Computed values

formula & symmetry & functional & average volume per atom [Å3/atom] & lab value \\
\hline
hafnium lead carbide MAX phase & - & r2SCAN & 17.9 & - \\
Ni3Sn-type La$_3$Al & - & r2SCAN & 30.9 & - \\
L21-Ni$_2$TiAl & - & PBEsol & 12.4 & - \\
beta-K2CO3 & C2/c & HSE06 & 16.1 & K2CO3 (P21/c): volume 15.66 Å³/atom (diffraction) \\
KCaAs & P4/nmm & r2SCAN & 33.3 & - \\
lithium hexafluorogermanate & No. 136 & r2SCAN+rVV10 & 9.9 & Li2GeF6 (P321): volume 10.48 Å³/atom (diffraction) \\
NaCl-type indium monotelluride & - & r2SCAN+rVV10 & 29.6 & volume 29.22 Å³/atom (diffraction) \\
TmPt$_2$Si$_2$ & No. 139 & r2SCAN & 16.8 & volume 16.73 Å³/atom (diffraction) \\
cesium zirconate & No. 63 & HSE06 & 21.9 & - \\
Nb$_4$NiSi & No. 124 & r2SCAN & 15.9 & - \\
zirconium tin carbide MAX phase & - & r2SCAN & 18.1 & - \\
Au2TiAl & Fm-3m & PBEsol & 16.2 & - \\
K4ZnP2 & R-3m & r2SCAN+rVV10 & 33.5 & volume 34.53 Å³/atom (diffraction) \\
sodium zinc antimonide & No. 186 & r2SCAN & 22.5 & NaZnSb (P4/nmm): volume 24.61 Å³/atom (diffraction) \\
half-Heusler LiMgSb & - & r2SCAN & 24.3 & - \\
YPdSb & F-43m & HSE06+D3 & 22.4 & - \\